First-principles data

stannite copper cadmium tin sulfide by r2SCANh (remark: doubtful) => calculated widest gap near the Fermi level 0.908 eV; vs experiment: band gap 1.4 eV (tetragonal)
potassium tantalate [Pm3̄m, cubic], Cs-on-K substitution (Cs_K), 14.3% Cs by HSE => calculated widest gap near the Fermi level 3.465 eV, calculated gap between filled and empty levels 3.465 eV; vs experiment: KTaO3 (Pm-3m): band gap 3.6 eV (n-type)
Be₂Cd₂S₇Zn₃ [Cm, monoclinic] by B3PW91 => calculated widest gap near the Fermi level 3.519 eV, calculated gap between filled and empty levels 3.519 eV
BaGaO₅Ta [C2/c, monoclinic], Cd-on-Ga substitution (Cd_Ga), 1 in 4 by HSE => calculated widest gap near the Fermi level 2.785 eV, calculated gap between filled and empty levels 2.110 eV, net spin moment of the cell 1 μB, largest spin moment on one atom 0.633 μB
lithium oxide [Fm3̄m, cubic] by PBE0 => calculated widest gap near the Fermi level 7.369 eV, calculated gap between filled and empty levels 7.369 eV; vs experiment: band gap 8.0 eV
NaCa3RuO6 [R-3c], Mn substituting for Ru, 1 in 4 by HSE (remark: not the ground state) => calculated widest gap near the Fermi level 1.225 eV, calculated gap between filled and empty levels 0.247 eV, net spin moment of the cell 11 μB, largest spin moment on one atom 2.960 μB
Cs2InF5 [P4/mmm], Rb substituting for Cs, 1 in 8 by B3LYP => calculated widest gap near the Fermi level 7.161 eV, calculated gap between filled and empty levels 7.161 eV
S₆Se₂Sn₃Ti [P3̄m1, trigonal], neutral vacant Se site (Va_Se), 36-atom cell by optB88-vdW (remark: doubtful: the cells may differ in a second way, such as a distortion that only some of them made, so their differences needn't come from the stated change) => calculated widest gap near the Fermi level 0.351 eV, calculated gap between filled and empty levels 0.351 eV
scheelite-type calcium tungstate, Sb-on-W substitution (Sb_W), 25% Sb by HSE => calculated widest gap near the Fermi level 4.681 eV, calculated gap between filled and empty levels 0.096 eV, net spin moment of the cell 1 μB, largest spin moment on one atom 0.296 μB
wadsleyite (magnesium orthosilicate), Se-on-Si substitution (Se_Si), 1 in 4 by CAM-B3LYP => calculated widest gap near the Fermi level 8.482 eV, calculated gap between filled and empty levels 8.482 eV; vs experiment: undoped Mg2SiO4 (Pnma): optical gap 8.4 eV (optical absorption and reflectivity)
ilmenite-type zinc metatitanate [R3̄, rhombohedral] by PBEsol+SOC => calculated widest gap near the Fermi level 3.111 eV, calculated gap between filled and empty levels 3.111 eV; vs experiment: band gap 3.1 eV
Cd₃O₂S [Cc, monoclinic] by HSE => calculated widest gap near the Fermi level 1.149 eV, calculated gap between filled and empty levels 1.149 eV
H₃KO₂ [P2₁/c, monoclinic], Ba-on-K substitution (Ba_K), 1 in 8 by HSE (remark: doubtful: the cell isn't fully relaxed) => calculated widest gap near the Fermi level 5.539 eV, calculated gap between filled and empty levels 0.000 eV
Ba₂LaO₆Ta [R3̄, rhombohedral] by LDA => calculated widest gap near the Fermi level 3.623 eV, calculated gap between filled and empty levels 3.623 eV
Br₆MgRbSb [P312, trigonal] by HSE => calculated widest gap near the Fermi level 3.794 eV, calculated gap between filled and empty levels 3.794 eV
AlSeAt [C2/m], neutral At interstitial, 36-atom cell by HSE06+D3(BJ) (remark: doubtful) => calculated widest gap near the Fermi level 0.863 eV, calculated gap between filled and empty levels 0.863 eV
GeSi₅ [P2, monoclinic], C-on-Ge substitution (C_Ge), 1 in 8 by HISS (remark: doubtful: the cell isn't fully relaxed) => calculated widest gap near the Fermi level 1.264 eV, calculated gap between filled and empty levels 1.264 eV
AgCrS₄Ti [P2, monoclinic], Ta-on-Ti substitution (Ta_Ti) (site 2 of 2), 1 in 4 by SCAN+rVV10 => calculated widest gap near the Fermi level 0.315 eV, calculated gap between filled and empty levels 0.000 eV
CuIrS2 [P21/m] by r2SCAN-L => calculated widest gap near the Fermi level 0.950 eV, calculated gap between filled and empty levels 0.950 eV
Cd₄Mg₂Se₃Te₃ [Cm, monoclinic], neutral vacant Mg site (Va_Mg) (next to 3 Se and 1 Te), 36-atom cell by HSE => calculated widest gap near the Fermi level 1.694 eV, calculated gap between filled and empty levels 0.000 eV
BrTeY [Pmmn, orthorhombic], La-on-Y substitution (La_Y), 1 in 8 by r2SCAN+rVV10 => calculated widest gap near the Fermi level 1.667 eV, calculated gap between filled and empty levels 1.667 eV
4H-tin disulfide by PBEsol+D3(BJ) => calculated widest gap near the Fermi level 1.194 eV, calculated gap between filled and empty levels 1.194 eV; vs experiment: band gap 2.22 eV (4-layer polytype, optical absorption)
S₃Te₅Zn₈ [Pm, monoclinic], neutral vacant Zn site (Va_Zn) (site 1 of 8), 32-atom cell by HSE => calculated widest gap near the Fermi level 1.795 eV, calculated gap between filled and empty levels 0.000 eV
Ba₃O₉Y₄ [R3, rhombohedral], Ta-on-Y substitution (Ta_Y) (site 4 of 4), 8.33% Ta by HSE => calculated widest gap near the Fermi level 3.795 eV, calculated gap between filled and empty levels 0.901 eV, net spin moment of the cell 2 μB, largest spin moment on one atom 0.065 μB; vs experiment: undoped Ba3O9Y4 (R3): band gap 5.59 eV (powder, diffuse reflectance)
AlN₇Sc₆ [R3̄, rhombohedral], neutral N self-interstitial (Nᵢ), 28-atom cell by HSE => calculated widest gap near the Fermi level 0.453 eV, calculated gap between filled and empty levels 0.000 eV
CuGaCr4S8 [F-43m] by r²SCAN (remark: not the ground state) => calculated widest gap near the Fermi level 0.219 eV, calculated gap between filled and empty levels 0.219 eV
Cd₅MgTe₆ [P2, monoclinic], neutral antisite Cd on the Te sublattice (Cd_Te) (next to 4 Cd), 24-atom cell by DSH (remark: doubtful) => calculated widest gap near the Fermi level 0.696 eV, calculated gap between filled and empty levels 0.696 eV
calcium magnesium nitride [P3̄m1, trigonal], Se-on-N substitution (Se_N), 1 in 12 by N12 => calculated widest gap near the Fermi level 1.692 eV, calculated gap between filled and empty levels 0.000 eV; vs experiment: undoped CaMg2N2 (trigonal P-3m1): band gap 3.2 eV (powder, 300 K, diffuse reflectance)
C₂ClCsN₂Ni [I4/mmm, tetragonal] by HSE => calculated widest gap near the Fermi level 3.320 eV, calculated gap between filled and empty levels 3.320 eV, largest spin moment on one atom 1.575 μB
GdTe₆Tl₉ [I4/m, tetragonal], Cd-on-Tl substitution (Cd_Tl) (9-fold site), 1 in 18 by HSEsol => calculated widest gap near the Fermi level 0.224 eV, net spin moment of the cell 13 μB, largest spin moment on one atom 7.082 μB
CsF₇HI [P1̄, triclinic], K-on-Cs substitution (K_Cs), 1 in 4 by HSE => calculated widest gap near the Fermi level 6.660 eV, calculated gap between filled and empty levels 6.660 eV
monoclinic europium(II) iodide, Cl-on-I substitution (Cl_I) (4-fold site), 1 in 16 by HSE => calculated widest gap near the Fermi level 3.138 eV, calculated gap between filled and empty levels 3.138 eV, net spin moment of the cell 56 μB, largest spin moment on one atom 6.741 μB